## Al9 Ca5 In6 (R-3m)
DFT (r2SCAN) results
plasma frequency anisotropy ωp,mid/ωp,max along the principal axes: 0.99
solar absorptance αs (flat surface): 21 %
visible light transmission (VLT) at 10 nm film thickness: 16 %
Q_LSP (−ε′/ε″) at 532 nm: 1.66
reflectance at 532 nm: 82 %
polarization contrast in reflectance at 532 nm: 1 points

## ZrSn2Se4 (Pbam), (010) surface
r2SCAN+rVV10 results
surface energy σ: 0.2 J/m^2

## strontium gallate (P2_1)
hybrid DFT (HSE06) results
theoretical bandgap: 4.8 eV
experiment: SrGa2O4 (phase not stated): optical gap = 4.7 eV (optical absorption)

## tetragonal thallium monoselenide
hybrid DFT (HSE06) results
theoretical minimum direct band gap: 1.08 eV
bandgap calculated with spin–orbit coupling (SOC): 0.44 eV
experiment: smallest direct gap = 0.99 eV (in the basal plane, polarised optical measurement), band gap = 0.74 eV (298 K)

## Al6 Cl1 F1 K4 O24 Si6 Tl4 (P23)
DFT (r2SCAN) results
cell volume per atom: 17 Å³/atom

## sodium cyanamide (C2/m)
hybrid DFT (HSE06) results
theoretical minimum direct band gap: 4.76 eV

## Al5 Rh1 Y1 (P4/mmm)
DFT (r2SCAN) results
magnetization M: 0.0 μB per atom

## Hf1 Mg4 N4 (Cmcm)
DFT (r2SCAN) results
mass per unit volume: 4.76 g cm⁻³
energy above the lowest-energy combination of other phases: 118 meV atom⁻¹
energy of cohesion: 4.74 eV per atom

## Ru2 Te5 (Pbcn)
r2SCAN+rVV10 results
magnetization M: 0.0 μB per atom

## Cd1 Cu4 S8 Sn2 Zn1 (P-42m)
DFT (r2SCAN) results
magnetization M: 0.0 μB per atom

## ZnBeSe2 (I-42d), temperature: 300
DFT (r2SCAN) results
lattice contribution to the c-axis thermal conductivity at 300 K from Boltzmann transport theory at the r2SCAN level: 18.15 W/(m·K)
increase in κL from natural abundance to isotopically pure at 300 K in r2SCAN: 7.1 %

## Ga8 Ge15 Sr4 (I-42m), (103) slab
r2SCAN+rVV10 results
remark: perhaps lowered by a distortion
surface energy σ: 1.1 J/m^2